Simulation summary

At the DFT-r2SCAN level, Ca<sub>3</sub>AlN (Pm-3m) shows a formation energy per atom of -0.59 eV/atom.

At the DFT-r2SCAN level, Sn<sub>3</sub>Mo<sub>15</sub>Se<sub>19</sub> (P2<sub>1</sub>/m) shows a formation energy per atom of -0.56 eV/atom.

At the r2SCAN+rVV10 level, RbHg(NO<sub>3</sub>)Br<sub>2</sub> (P6<sub>3</sub>/mmc) shows a formation energy per atom of -0.85 eV/atom.

At the r2SCAN+rVV10 level, CuAlGeTe<sub>4</sub> (I-4) shows a formation energy per atom of -0.25 eV/atom.

According to r2SCAN+rVV10, CaCd2P2 (P-3m1) has a formation energy per atom of -0.72 eV/atom.

According to DFT-HSE06, Ag4ZnGe2S7 (Cc) has a formation energy per atom of -0.41 eV/atom.

At the DFT-r2SCAN level, inverse spinel Mn<sub>2</sub>FeO<sub>4</sub> (Imma) shows a formation energy per atom of -1.92 eV/atom.

According to r2SCAN+rVV10, Rb<sub>2</sub>Zn<sub>5</sub>As<sub>4</sub> (Cmcm) has a formation energy per atom of -0.44 eV/atom.

According to DFT-r2SCAN, Li<sub>2</sub>AuGa (F-43m) has a formation energy per atom of -0.53 eV/atom.

According to DFT-r2SCAN, Zn<sub>4</sub>BeS<sub>5</sub> (I-4) has a formation energy per atom of -1.02 eV/atom.

At the r2SCAN+rVV10 level, Sr<sub>2</sub>YSbO<sub>6</sub> (P2<sub>1</sub>/c) shows a formation energy per atom of -3.01 eV/atom.

At the DFT-r2SCAN level, YIrGa (Pnma) shows a formation energy per atom of -0.94 eV/atom.

At the DFT-r2SCAN level, Ru3IrO8 (Immm) shows a formation energy per atom of -1.14 eV/atom.

At the r2SCAN+rVV10 level, In<sub>2</sub>(N<sub>2</sub>H<sub>6</sub>)F<sub>8</sub>·2H<sub>2</sub>O (P-1) shows a formation energy per atom of -1.61 eV/atom.

At the DFT-r2SCAN level, GdPdBi (F-43m) shows a formation energy per atom of -1.02 eV/atom.

At the DFT-r2SCAN level, Y<sub>2</sub>AuSn (Amm2) shows a formation energy per atom of -0.91 eV/atom.

According to DFT-r2SCAN, Sc<sub>3</sub>Zr<sub>5</sub>N<sub>8</sub> (R-3m) has a formation energy per atom of -2.06 eV/atom.

At the DFT-r2SCAN level, Co2RuSi2 (Pmma) shows a formation energy per atom of -0.19 eV/atom.

At the DFT-r2SCAN level, Sr<sub>3</sub>Cu<sub>2</sub>Ga<sub>3</sub> (C2/m) shows a formation energy per atom of -0.33 eV/atom.

At the r2SCAN+rVV10 level, BaSrBiSbO<sub>6</sub> (R3) shows a formation energy per atom of -2.29 eV/atom.

At the r2SCAN+rVV10 level, Ge<sub>4</sub>SiSe<sub>6</sub> (P1) (no spin) shows a formation energy per atom of -0.21 eV/atom.

At the DFT-r2SCAN level, Zr<sub>2</sub>AlSi (Amm2) shows a formation energy per atom of -0.78 eV/atom.

At the HSEsol level, barium metavanadate (C222) shows a formation energy per atom of -2.75 eV/atom. In experiments on BaV2O6 (C222), the formation enthalpy is -2280 kJ/mol, or -2.63 eV/atom (298 K, thermochemical tables).

At the r2SCAN+rVV10 level, Pr<sub>2</sub>Zn<sub>2</sub>I (P6<sub>3</sub>/mmc) shows a formation energy per atom of -0.75 eV/atom.